Experiment gives CaSe (Fm-3m) an electron affinity of 2.32 eV (temperature dependence of conductivity and thermionic emission). We ran GGA-PBEsol on the (001) surface of rock salt calcium selenide (11.8 Å film) and found that its electron affinity is 2.76 eV.
We ran LAK on a two-dimensional structure of PtSnS2Se2 and found that its electron affinity is 4.66 eV.